Calculated properties

Compound  Symmetry  Case  Theory  Remark  Result  measured
ordered K0.25Rb0.75LiTe  I4mm, No. 107  ε_biax = -1.5% in the (001) plane, all other strains zero  HISS  -  computed smallest direct gap 3.558 eV  -
As4 Ca1 La1 Mn4  P4/mmm, No. 123  -  HSE06  -  E_form -0.78 eV/atom  -
Ge3Cl8  F-43c  at 2 GPa  PBEsol+D3(BJ)  -  effective mass of electrons 1.54 m_e  -
P1 Sb1 Se1  P4/nmm, No. 129  -  HSE06  doubtful: it relaxed to a cell whose proportions differ from the given one's by over 8%  atomic volume 23.8 A^3/atom  -
MoRuCo2  I4/mmm  -  PBEsol  -  density 10.84 g/cm^3; mean nearest-neighbour distance 2.566 Å; unit-cell parameter a 3.629 Å; lattice constant c 7.326 Å; mean distance between the molybdenum site and the 12 closest atoms 2.574 Å  -
Cd5 Hg1 S3 Te3  Cm, No. 8  -  MACE-MPA-0 (machine-learned potential)  -  bulk modulus 39 GPa  -
Cs2 H5 In1  P4/mmm, No. 123  -  vdW-DF3-opt1  -  effective mass of electrons 0.40 m_e  -
Mg1 Pb3 Se6 Sn2  P3m1, No. 156  -  r2SCAN  doubtful: the gap is so narrow that the bands may be inverted  direction-averaged hole mass mh (harmonic mean) 0.131 m_e  -
Al6 Si5  R-3c, No. 167  at 15 GPa  PBEsol  doubtful: the gap is so narrow that the bands may be inverted  effective mass of electrons 0.20 m_e  -
C50H60N4S2  P-1, No. 2  at 4 GPa  r2SCAN+D3(BJ)  -  distance from N to its farthest first-shell neighbor 1.156 Å; relative volume variation -16.87 %  -
perovskite yttrium orthochromite  -  under uniaxial strain of +1.6% in the [100] direction  WC  not the ground state  largest local spin magnetic moment μ_spin 2.541 Bohr magnetons  unstrained YCrO3 (orthorhombic perovskite, Pnma): ordered moment = 2.45 μB (for Cr, 12 K, neutron powder diffraction)
Ag1 Ba2 Hg4 Sb3  P-4m2, No. 115  -  PET-OMat-S (machine-learned potential)  doubtful: it relaxed to a cell whose proportions differ from the given one's by over 8%  lowest Γ-point phonon frequency excluding acoustic modes (imaginary reported as negative) -39.61 cm-1  -
ZrIr3B  Pm-3m  -  PET-OMat-S (machine-learned potential)  -  atomic volume 14.5 A^3/atom  -
Cs2PbHgCl6  P4/mmm  P4/mmm order with 33% unlike pairs  HLE16  -  computed energy gap 1.22 eV  -
Hf2 Ru1  I4/mmm, No. 139  in the unit cell of Nb2Ru  r2SCAN  -  optical reflectance for 589 nm light 46.08 %; 589 nm refractive index 3.496; extinction coefficient κ (λ = 589 nm) 2.392; 193 nm refractive index 1.697; extinction coefficient κ (λ = 193 nm) 2.367  -
Cd2 In3 Mn1 S8  R-3m, No. 166  in the unit cell of Mg2In3MnS8  HSE06  -  computed energy gap 0.00 eV  -
Tl1 Y3  Pm-3m, No. 221  +1.5% equibiaxial strain in (111)  r2SCAN  -  unit-cell parameter a 4.890 Å; density 6.693 g/cm^3; mean nearest-neighbour distance 3.429 Å; shortest Y–X distance (X in the first shell) 3.429 Å; distance from Y to its farthest first-shell neighbor 3.486 Å; perpendicular strain ε⊥ along the (111) normal -1.021 %  -
B4 Co3 Fe4 Pd1  Amm2, No. 38  -  PBEsol  -  D(E) averaged from about 0.4 eV below to about 0.4 eV above EF 0.900 states/eV per atom; spin polarization near EF -31.84 %; largest local spin magnetic moment μ_spin 1.877 Bohr magnetons  -
C6H2B2Cl2O4  P-1, No. 2  at 2 GPa  PBEsol+D3(BJ)  doubtful  direction-averaged hole mass mh (harmonic mean) 1.642 m_e  -
Co1 Mg3 O6  R-3, No. 148  -  r2SCAN  -  net magnetic moment μ 0.30 μB per atom  -
As1 Fe1 Mn2  F-43m, No. 216  under uniaxial strain of +1% in the [111] direction  PBEsol  -  atomic volume 11.2 A^3/atom  -
Al2 Ru5  R-3m, No. 166  -  PBEsol  -  net magnetic moment μ 0.24 μB per atom  -
Co2 Ni2 Pt3  R3m, No. 160  -  MACE-MPA-0 (machine-learned potential)  -  c44 65.61 GPa; ν (Hill average) 0.332; longitudinal wave velocity of the polycrystalline aggregate 4.756 km s⁻¹; polycrystalline transverse sound velocity 2.388 km s⁻¹; Debye temperature from elastic constants 335.5 K  -
SO2 (sulfur(IV) oxide)  Aea2, No. 41  at 3 GPa  LDA  -  atomic volume 12.8 A^3/atom  SO2 (Aea2) at ambient pressure: volume = 18.45 Å³/atom (143 K, diffraction)